DFT results

compound & symmetry & method & result & measured \\
\hline
TiSiC2 & P3m1 & DFT (PBEsol) & volume per atom 11.5 A^3/atom & - \\
TaC & P-62m & r2SCAN meta-GGA & N(E) within ~0.2 eV of E$_F$ 0.549 states/eV per atom; isotropically averaged Drude plasma energy 2.929 eV; free-carrier plasma energy in the ab plane 2.833 eV; bare c-axis plasma frequency ω$_p$,c 3.113 eV; directionally averaged resistivity–mean free path product 15.38 10⁻¹⁶ Ω m²; ρλ figure of merit for basal-plane transport 17.30 10⁻¹⁶ Ω m² & TaC (Fm-3m): plasma energy = 7.9 eV (fit to optical phase data) \\